First-principles data

DFT (PBEsol) run on Ge3SnC4 (Pm) finished: theoretical band gap E_g = 0.00 eV
DFT (PBEsol) run on Si13C (Imm2, No. 44), at 10 GPa finished: volume = 16.9 Å3/atom
MS0 run on GaAl2BN4 (P2/m, No. 10) finished: volume = 8.2 Å3/atom
optPBE-vdW run on Cu2HgSnS2Se2 (C2, No. 5) finished: theoretical band gap E_g = 0.00 eV
PET-OMAD-S (machine-learned potential) run on MgHg2ZnTe4 (Pmm2, No. 25) finished: bulk modulus B_0 = 41 GPa
r2SCAN meta-GGA run on CoNiCu6 (P4/mmm, No. 123) finished: formation energy per atom = 0.07 eV per atom
r2SCAN meta-GGA run on Cu4Sn (R-3m, No. 166) finished: formation energy per atom = 0.34 eV per atom
HSE06+D3(BJ) run on Te (P2_12_12_1, No. 19) finished: theoretical band gap E_g = 0.00 eV [experiment: Te (P3121): band gap = 0.33 eV]
Stillinger-Weber (force field) run on Zn2STe (R3m, No. 160) finished: softest optical mode frequency at q = 0 (negative if unstable) = 84.84 cm⁻¹
rMS-RPBEl run on La4RhAu2In (R-3m, No. 166) finished: density of states within about 0.2 eV of the Fermi energy = 0.646 states/eV per atom
HISS run on HfS2 (P42/nmc) finished: theoretical band gap E_g = 1.83 eV [experiment: HfS2 (1T octahedral layered, P-3m1): band gap = 1.96 eV]
r2SCAN+D3(BJ) run on LiYI4 (P2_1/m, No. 11) finished: energy relative to the P2/m ordering = 78.05 meV per atom
WC+SOC run on InTe (Fm-3m) finished: density of states within about 0.2 eV of the Fermi energy = 0.459 states/eV per atom, average Fermi velocity = 10.12 10⁵ m/s
r2SCAN meta-GGA run on Eu2SnSeTe2 (Immm, No. 71) finished: total magnetic moment per atom = 2.32 Bohr magnetons per atom
PET-MAD-S 1.6 (machine-learned potential) run on MgTe (F-43m, No. 216), -4.5% uniaxial strain along [111], other dimensions held finished: energy difference ΔE with respect to the unstrained lattice = 13.12 meV per atom, stress along the uniaxial loading direction (positive for tension) = -2.799 GPa
r2SCAN meta-GGA run on TaNbW6 (P4/mmm), +3% biaxial strain in the (001) plane finished: cell parameter a = 4.663 angstrom, cell parameter along the c axis = 6.254 angstrom, ρ = 16.82 g/cm³, mean nearest-neighbor separation = 2.807 angstrom, minimum first-shell coordination distance d_min of W = 2.806 angstrom, longest W bond length in the first coordination shell = 2.808 angstrom
r2SCAN meta-GGA run on PbZn4S5 (I4/mmm, No. 139) finished: density of states within about 0.2 eV of the Fermi energy = 0.086 states/eV per atom
WC run on Mn12Si5 (R32, No. 155) finished: density of states within about 0.4 eV of the Fermi energy = 1.081 states/eV per atom, DOS spin polarization near E_F = -1.20 %, largest single-site spin moment (m_max) = 2.469 μ_B
vdW-DF2 run on ScGeBiTe4, sheet, +1.5% biaxial strain in its plane (remark: doubtful) finished: valence band maximum below the vacuum level = 6.21 eV
HISS run on Ba4Fe (Pm-3m, No. 221) (remark: without LO-TO splitting) finished: highest optical phonon frequency at Γ = 120 cm⁻¹
r2SCAN meta-GGA run on Mg2AuInS4 (I-42m, No. 121), +1% biaxial strain in the (001) plane finished: volume = 23.4 Å3/atom
DFT-LDA run on AuS (P6_3/mmc, No. 194) (remark: doubtful) finished: energy difference ΔE with respect to the P21/c phase = 262.0 meV per atom
DFT (PBEsol) run on Cs2TlGaCl6 (P4/mmm, No. 123), on the lattice of Cs2TlInCl6 finished: density of states within about 0.2 eV of the Fermi energy = 0.196 states/eV per atom
r2SCAN meta-GGA run on VNi2Si (P21/m), at 5 GPa finished: spectral reflectance at 589 nm = 57.76 %, refractive index at 589 nm = 3.602, k at 589 nm = 3.596, refractive index at 193 nm = 1.792, k at 193 nm = 1.987
HSE06 hybrid DFT run on Ti4PtNiAl6 (Imm2, No. 44) finished: formation energy per atom = -0.59 eV per atom
r2SCAN meta-GGA run on FeCo2Pt5Ni2 (P2/m) finished: total magnetic moment per atom = 1.11 Bohr magnetons per atom
HSE06 hybrid DFT run on AgFeClBr3 (P1, No. 1) finished: theoretical band gap E_g = 2.69 eV
r2SCAN+rVV10 run on Fe4PtPd (F-43m, No. 216), +2% uniaxial strain along [001] finished: density of states within about 0.2 eV of the Fermi energy = 0.482 states/eV per atom, DOS spin polarization near E_F = -53.13 %, largest single-site spin moment (m_max) = 2.852 μ_B, energy difference ΔE with respect to the unstrained lattice = 2.592 meV per atom, stress along the uniaxial loading direction (positive for tension) = 3.250 GPa
PET-OMat-S (machine-learned potential) run on TaRh6Ga (P4/mmm, No. 123) finished: volume = 14.5 Å3/atom
r2SCAN meta-GGA run on CsHgInCl6 (P312, No. 149) finished: bulk modulus B_0 = 16 GPa
r2SCAN meta-GGA run on Pd5Ag4 (I4/mmm, No. 139) finished: volume = 15.9 Å3/atom
r2SCAN+D3(BJ) run on GaAl4N2As3 (I-4m2, No. 119) finished: volume = 16.6 Å3/atom